Na5Fe3F14 (P21/c): calculated and measured properties

Volume. Calculations give 12.67 Å³/atom with r2SCAN+U. Experiment gives 12.89 Å³/atom (293 K, diffraction).